Calculated properties

Q: What does DFT-PBEsol give for a two-dimensional (2D) nanosheet of aluminum monoselenide (AlSe)?
A: The average in-plane Young's modulus Y<sub>2D</sub> is 31.33 N/m.

Experiment gives Ge3N4 (amorphous) a static permittivity of 8 (film, vapor deposited, average over growth temperatures).
Q: What does DFT-PBEsol give for germanium(IV) nitride (Ge<sub>3</sub>N<sub>4</sub>) (space group I-43d)?
A: The ε(0) is 12.3.

Q: What does PBE+D3(BJ) give for Na<sub>6</sub>PBi (space group R-3m) (ε<sub>biax</sub> = +2.4% in the (0001) plane)?
A: The energy relative to the unstrained structure is 5.266 meV atom⁻¹ and the mean in-plane stress σ<sub>∥</sub> (positive = tensile) is 1.436 GPa.

Task: estimate the DFT-PBE result for Sr<sub>3</sub>NiBi<sub>3</sub> (space group Cmce).
Answer: cell volume per atom 35.0 Å³ per atom

Task: estimate the DFT (LDA) result for RbGaF<sub>4</sub> (space group I-4m2).
Answer: calculated density 4.053 g/cm^3, mean distance to the closest neighbouring atom 1.941 Å, a 7.375 Å, lattice parameter c 3.483 Å and ⟨d<sub>NN</sub>⟩ (Rb site, 8-fold coordination) 2.768 Å

Q: What does DFT-PBE give for ZrNbO2 (space group P-6) (on the lattice of ZrWO2)?
A: The theoretical VBM–CBM gap is 0.00 eV.

In the lab, unstrained MnPS3 (C2/m) shows an ordered moment of 4.43 μB (for Mn, by neutron diffraction).
Task: estimate the rev-vdW-DF2 result for manganese phosphorus trisulfide (MnPS<sub>3</sub>) (space group C2/m) (ε<sub>biax</sub> = +0.8% in the (001) plane).
Answer: highest spin moment of any atom 4.170 Bohr magnetons, energy relative to the unstrained structure 0.910 meV atom⁻¹ and mean in-plane stress σ<sub>∥</sub> (positive = tensile) 1.027 GPa

When Au (Fm-3m) is measured, the shear modulus is 27 GPa, the Young's modulus is 79 GPa (fcc, 293 K, annealed), the C11 is 187 GPa (fcc, single crystal) and the C12 is 157 GPa (fcc).
Task: estimate the r²SCAN+rVV10 result for face-centered cubic gold.
Answer: N(E) within ~0.2 eV of E<sub>F</sub> 0.270 states/eV per atom, mean magnitude of the group velocity on the Fermi surface 14.18 10⁵ m/s, VRH shear modulus G 20.73 GPa, VRH-averaged elastic modulus E 59.70 GPa, C<sub>11</sub> 181.6 GPa and C<sub>12</sub> 157.9 GPa

Task: estimate the PW91 result for TiGe (space group P63/mmc).
Answer: N(E) within ~0.2 eV of E<sub>F</sub> 0.262 states/eV per atom and mean magnitude of the group velocity on the Fermi surface 3.202 10⁵ m/s

Q: What does DFT-PBE give for NaBiSn<sub>2</sub>O<sub>6</sub> (space group P4mm) (lattice parameters set to NaBiTi<sub>2</sub>O<sub>6</sub> values)?
A: The electron effective mass m* is 0.35 mₑ.

Q: What does DFT (r2SCAN) give for PbSiGe<sub>2</sub> (space group P-4m2)?
A: The calculated density is 6.084 g/cm^3, the mean distance to the closest neighbouring atom is 2.513 Å, the a is 4.154 Å, the lattice parameter c is 6.020 Å and the ⟨d<sub>NN</sub>⟩ (Pb site, 4-fold coordination) is 2.683 Å.

Task: estimate the DFT-PBE result for YIn5N6 (space group P2/m) (remark: doubtful: it includes the strain energy of another functional's geometry).
Answer: formation enthalpy -0.01 eV/atom

Task: estimate the DFT-PBE result for Zn<sub>2</sub>Ag<sub>3</sub>In<sub>3</sub> (space group P-6m2).
Answer: N(E) within ~0.2 eV of E<sub>F</sub> 0.307 states/eV per atom

Task: estimate the DFT-PBE result for TmCd (space group Pm-3m).
Answer: highest spin moment of any atom 1.295 Bohr magnetons

Q: What does PBE+D3(BJ) give for MoReS<sub>2</sub>Se<sub>2</sub> (space group P3m1)?
A: The net magnetization is 0.03 Bohr magnetons per atom.

Task: estimate the DFT-PBEsol result for Nb<sub>3</sub>W<sub>3</sub>Al<sub>2</sub> (space group Pmm2).
Answer: N(E) within ~0.2 eV of E<sub>F</sub> 0.880 states/eV per atom